Calculated properties

Crystal  Symmetry  Case  Method  Calculated smallest direct gap [eV]  measured
2H-WTe₂  P6₃/mmc, #194  (0001) biaxial strain, ε = +1.5%  PBE0@PBE  2.006  -
SiO2  I41/amd  at 1.5 GPa  HSE06@PBE  8.674  SiO2 (P42/mnm) at ambient pressure: optical gap 8.75 eV (single crystal, 290 K, optical absorption threshold)
SnScSe₂I  I4̄m2, #119  -  DFT-PBE  0.710  -
Al4TeSe2S  P3m1  -  GW (G0W0 from PBEsol)  2.278  -
GeSiC₂  R3m, #160  -  DFT (LDA)  2.687  -
Mg₈S₅Se₃  P3m1, #156  -  DFT-PBEsol  2.554  -
zinc-blende ZnS  F-43m  +1.2% biaxial strain in the (001) plane  DFT-PBE  1.915  unstrained ZnS (sphalerite, F-43m): band gap 3.6 eV
SnSi₅  P2₁/m, #11  (001) biaxial strain, ε = -1%  r2SCAN+rVV10  0.323  -
AlGa₄P₅  R3m, #160  under +4.5% shear between [112̄0] and [11̄00]  LAK  2.421  -
Pb₂AsTaO₆  Amm2, #38  -  HSE06@PBE  2.307  -
Al₂NP  P6̄m2, #187  -  DFT (LDA)  0.600  -
wurtzite AlN  -  (101̄0) biaxial strain, ε = -1%  B3LYP  6.099  unstrained AlN (wurtzite, P63mc): band gap 6.0 eV (300 K)